At the PBEsol level, Hg₃Cu [#225] shows a formation energy of 0.2 eV atom⁻¹.

According to optB88-vdW, Nb₅C₆ [#193] (remark: doubtful: it includes the strain energy of another functional's geometry) has a formation energy of -0.2 eV atom⁻¹.

According to r²SCAN, yttrium orthotantalate (YTaO₄) [#115] (remark: doubtful: it includes the strain energy of another functional's geometry) has a formation energy of -3.4 eV atom⁻¹. In experiments on YTaO4 (M' monoclinic, P2/c), the formation enthalpy is -2067 kJ/mol (powder, 298 K, oxide melt solution calorimetry with literature oxide enthalpies).

According to MACE-MPA-0 (machine-learned potential), ordered BaZr₀.₅Hf₀.₅O₃ [#123] has a formation energy of -3.5 eV atom⁻¹.

At the PET-OMat-S (machine-learned potential) level, SnFe₄Ti₂C [#123] shows a formation energy of 0.2 eV atom⁻¹.

At the optB88-vdW level, ordered SnS₁.₅Te₀.₅ [#156] shows a formation energy of -0.4 eV atom⁻¹.

At the PBEsol level, Sc₅YN₆ [#164] shows a formation energy of -2.0 eV atom⁻¹.

According to PET-OMat-S (machine-learned potential), Cd₂Pt₂MnCr [#160] (remark: not the ground state) has a formation energy of 0.1 eV atom⁻¹.